Calculations on cubic titanium carbide with PET-OMAD-S (machine-learned potential) yield a VRH shear modulus G of 157.2 GPa, a Hill-averaged Young's modulus of 396.6 GPa, a C11 of 543.1 GPa, a C12 of 143.8 GPa, a C44 of 133.9 GPa and a VRH Poisson's ratio of 0.261. As measured, it has a shear modulus of 188.51 GPa, a Young's modulus of 470 GPa (fcc), a C11 of 513 GPa (halite, single crystal), a C12 of 113 GPa (cubic, single crystal, 298 K), a C44 of 178 GPa (halite, single crystal) and a Poisson's ratio of 0.19 (bulk value). Calculations on trigonal SiGe [P-3m1] (+2.4% biaxial (11-20) strain at constant perpendicular cell length) with BLYP (remark: without LO-TO splitting) yield a highest phonon wavenumber at q = 0 (without LO–TO splitting) of 429 cm⁻¹. When Si0.5Ge0.5 (diamond-type random alloy, Fd-3m) is measured, the highest zone-centre phonon is 490 cm⁻¹ (film, 300 K, Raman scattering). With r2SCAN, we obtain for tetragonal MgCdTe2 [P4/mmm] an average DOS within approximately ±0.2 eV of the Fermi level of 0.167 states/eV per atom and an avg. Fermi velocity vF of 3.957 10⁵ m/s. With PBEsol, we obtain for orthorhombic Fe2PtNi5 [Pmmm] (-2.4% (100) biaxial strain) an average DOS within approximately ±0.2 eV of the Fermi level of 0.816 states/eV per atom, a near-EF spin polarization of -58.36 %, a maximum site-projected spin moment of 2.871 μB and a mean biaxial stress (tension positive) of -8.380 GPa.